{"compound": "tetragonal LuPt2Si2", "space_group": "No. 139", "method": "r²SCAN+rVV10", "formation energy [eV/atom]": -1.02}
{"compound": "tetragonal LiLuO2", "space_group": "No. 141", "method": "rev-vdW-DF2", "volume [Å³/atom]": 11.9}
{"compound": "Li/Cl-codoped MgTe (15% ZnTe, N_Li = 10^16.12 cm⁻³, N_Cl = 10^16 cm⁻³, T_growth = 720 °C, anion share = 1)", "method": "VASP (PBEsol)", "log10 of the holes per cm³": 16.17, "log10 of the solubility per cm³": 20.61, "supersaturation [eV]": -0.158}
{"compound": "orthorhombic NaOH", "space_group": "No. 36", "method": "r2SCAN", "density [g/cm³]": 2.26, "energy above competing phases [meV/atom]": -136, "cohesive energy [eV/atom]": 3.52, "measured": "NaOH (Cmcm): density = 2.03 g/cm³, cohesive energy = 999.75 kJ/mol (enthalpy of atomisation at 298.15 K)"}
{"compound": "HgCd2F6", "space_group": "Immm", "method": "r²SCAN+rVV10", "magnetic moment [μB/atom]": 0.00}
{"compound": "orthorhombic CdGa2Se2S2", "space_group": "No. 42", "method": "HSE06+D3", "computed least direct gap [eV]": 2.09, "density [g/cm³]": 4.86, "energy above competing phases [meV/atom]": 26}
{"compound": "cubic Laves phase LaAl2", "space_group": "Fd-3m", "system": "(111) surface", "method": "RPBE", "energy of CH4's fragments side by side in RPBE [eV]": 0.44}
{"compound": "antifluorite Li2Se", "space_group": "Fm-3m", "method": "r²SCAN+rVV10", "density [g/cm³]": 2.91, "energy above competing phases [meV/atom]": -329, "cohesive energy [eV/atom]": 3.40, "measured": "density = 2.91 g/cm³, cohesive energy = 3.34 eV per atom (heats of formation)"}
{"compound": "α-Ta2C", "system": "(01-12) slab", "method": "PBE", "surface energy [J/m2]": 2.95}
{"compound": "tetragonal Lu2Os", "space_group": "No. 140", "system": "(101) slab", "method": "PBE", "surface energy [J/m2]": 1.36}
{"compound": "cubic NiHg", "space_group": "No. 221", "system": "(210) slab, another termination, nonmagnetic calculation", "method": "PBE", "remark": "perhaps lowered by a distortion", "surface energy [J/m2]": 0.81}
{"compound": "Ba3ScPo2Se3", "space_group": "P63/mcm", "method": "r²SCAN+rVV10", "density [g/cm³]": 6.28, "energy above competing phases [meV/atom]": 5, "cohesive energy [eV/atom]": 4.64, "states at Fermi level [per eV per atom]": 0.16}
{"compound": "Sb2Te5O16F8", "space_group": "P-1", "method": "HSE06+D3", "computed band gap [eV]": 3.41}
{"compound": "La2RhPt", "space_group": "Pm-3m", "method": "r2SCAN", "magnetic moment [μB/atom]": 0.00}
{"compound": "alpha-Zn2V2O7", "space_group": "C2/c", "method": "r2SCAN", "volume [Å³/atom]": 13.2, "measured": "Zn2V2O7 (C2/m): volume = 12.71 Å³/atom (diffraction)"}
{"compound": "CsCuO", "space_group": "Cmcm", "method": "r²SCAN+rVV10", "density [g/cm³]": 4.67, "energy above competing phases [meV/atom]": -50, "cohesive energy [eV/atom]": 3.68}